formula & symmetry & case & method & remark & result & measured \\
\hline
hexagonal ScZnSi & P$\bar{6}$m2, #187 & - & PET-OMat-S (machine-learned potential) & - & K$_{0}$ 75 GPa & - \\
tetragonal diplatinum silicide & - & - & SevenNet-0 (machine-learned potential) & doubtful; without LO-TO splitting & top zone-centre optical mode 293 1/cm & - \\
YSc2N3 & P-3m1 & +1% biaxial strain in the (0001) plane & DFT-PBE & - & density of electronic states g(E) within roughly 0.4 eV on either side of the Fermi level 0.037 states/eV per atom & - \\
rutile vanadium(IV) oxide & - & under biaxial strain of +1.6% in the (001) plane & SevenNet-0 (machine-learned potential) & - & atomic volume 10.5 A^3/atom & unstrained VO2 (P42/mnm): volume 9.77 Å³/atom (diffraction) \\
Hf2Te2P & - & sheet, on the lattice of Ti2Te2P & DFT (LDA) & - & calculated bandgap 0.00 eV & - \\
orthorhombic ordered SrHf$_{0.5}$Ti$_{0.5}$O$_{3}$ & Amm2, #38 & - & PET-MAD-S 1.6 (machine-learned potential) & - & atomic volume 13.1 A^3/atom & - \\
monoclinic Ru$_{2}$Ni & C2/m, #12 & under biaxial strain of -1% in the (001) plane & DFT-PBEsol & - & lattice constant a 9.385 angstrom; b 2.635 angstrom; c lattice constant 6.170 angstrom; ρ 11.70 g/cm^3; nearest-neighbor distance averaged over all atoms 2.534 angstrom; shortest Ru nearest-neighbour distance 2.544 angstrom & - \\
ordered WS$_{0.5}$Se$_{1.5}$ & - & freestanding sheet & DFT-PBEsol & doubtful & valence band maximum below the vacuum level 5.12 eV & - \\
tetragonal sodium iodide & I4$_{1}$/amd, #141 & - & DFT (LDA) & doubtful: it includes the strain energy of another functional's geometry & formation energy -1.39 eV per atom & NaI (Fm-3m): formation enthalpy -288 kJ/mol (298.16 K) \\
orthorhombic ordered Ge$_{0.5}$Si$_{0.5}$O$_{2}$ & Cmmm, #65 & uniaxial [010] strain of +3%, laterally clamped & revPBE & doubtful: it includes the strain energy of another functional's geometry & strain energy -4.652 meV per atom & - \\
monoclinic PtPd$_{2}$NiSi$_{4}$ & Pm, #6 & - & DFT-PBEsol & - & density of electronic states g(E) within roughly 0.2 eV on either side of the Fermi level 0.279 states/eV per atom & - \\
orthorhombic SrPbAsI & Pmm2, #25 & - & PET-MAD-S 1.6+D3(BJ) (machine-learned potential) & - & atomic volume 46.1 A^3/atom & - \\
SiO2 & P6222 & -3% uniaxial strain along [1-100] & HSE06@PBE & - & calculated minimum direct band gap 7.567 eV & unstrained SiO2 (P42/mnm): optical gap 8.75 eV (single crystal, 290 K, optical absorption threshold) \\
trigonal ordered Sn$_{0.125}$Si$_{0.875}$C & P3m1, #156 & - & HSE06@PBE & - & calculated bandgap 1.74 eV & - \\
WSTe & R3m & on the lattice of ReSTe & PBE+D3(BJ) & - & calculated minimum direct band gap 1.522 eV & - \\
tetragonal ZnSnO$_{2}$ & P4mm, #99 & - & r2SCAN+rVV10 & - & hole conductivity effective mass (directional harmonic mean) 1.583 m₀ & - \\